When HgRb₂Se₄Si (I4̄2m) (lattice parameters set to K₂HgSiSe₄ values) is calculated with r2SCAN, the computed E_g is 2.26 eV.
We ran r2SCAN+rVV10 on F₂Fe₂OPb₂S₂ (I4/mmm) (P = 6 GPa) and found that its magnetic moment per atom is 0.89 μB/atom.
We ran r2SCAN on TaNbCSn (P-3m1) and found that its electrical resistivity at 300 K is 17.2 micro-ohm cm.
We ran PBEsol on B₄Mo₂Sc (Immm) and found that its electrical resistivity at 300 K is 17.5 micro-ohm cm.
We ran AM05 on AgCd (P4/mmm) and found that its (ρλ)_ab is 8.780 10⁻¹⁶ Ω m² and its ρλ figure of merit for c-axis transport is 8.858 10⁻¹⁶ Ω m².
When Bi₂HfMgO₆ (R3) is calculated with PBEsol (remark: doubtful), the harmonic average of the effective mass of holes over crystal directions is 2.552 m_e.
When KAuICl (R3m) is calculated with r2SCAN, the wavenumber of the lowest-lying optical phonon at the Brillouin zone centre (negative if imaginary) is 48.51 cm^-1, the average electronic part of the relative permittivity is 2.565, the n_avg (long-wavelength limit, mean over directions) is 1.601 and the Δn (n_e − n_o) is 0.288.
We ran HSE06 on CdPd (Pm3̄m) and found that its mean atomic volume is 17.2 Å³ per atom. When CdPd (P4/mmm) is measured, the volume is 16.64 Å³/atom (diffraction).
We ran HSE06 on Li₂Pd₃Zn (P4/mmm) and found that its stiffness matrix element C33 is 139.5 GPa, its stiffness matrix element C44 is 56.97 GPa, its Poisson's ratio (Hill) is 0.279, its longitudinal sound speed in the polycrystalline material is 4.343 km s⁻¹, its polycrystalline shear wave velocity is 2.405 km s⁻¹ and its elastic-constant Debye temperature T_D is 335.1 K.
We ran PBEsol on GeIn₄O₁₄Si₃ (R3̄m) and found that its effective mass of electrons is 0.26 m_e.
We ran MACE-MPA-0 (machine-learned potential) on Y4MgAg (P4/mmm) (remark: without LO-TO splitting) and found that its maximum zone-center phonon frequency (no LO-TO splitting) is 194 cm^-1.
When CaIO₆Tl (P312) (lattice parameters set to BaTlO₆I values) is calculated with PBEsol, the average electronic part of the relative permittivity is 3.886 and the n_avg (long-wavelength limit, mean over directions) is 1.971.
When GeSn (Pmm2) is calculated with GFN1-xTB (tight binding), the mean atomic volume is 28.3 Å³ per atom.
We ran SevenNet-0 (machine-learned potential) on CuSe₂Ti₃Zr₃ (P6̄2m) and found that its formation enthalpy is -0.62 eV atom⁻¹.
We ran r2SCAN+D3(BJ) on F₅N₂P (P1) and found that its wavenumber of the lowest-lying optical phonon at the Brillouin zone centre (negative if imaginary) is 34.40 cm^-1.
We ran LDA on Au₃PSSe₃ (Cm) and found that its formation enthalpy is 0.05 eV atom⁻¹.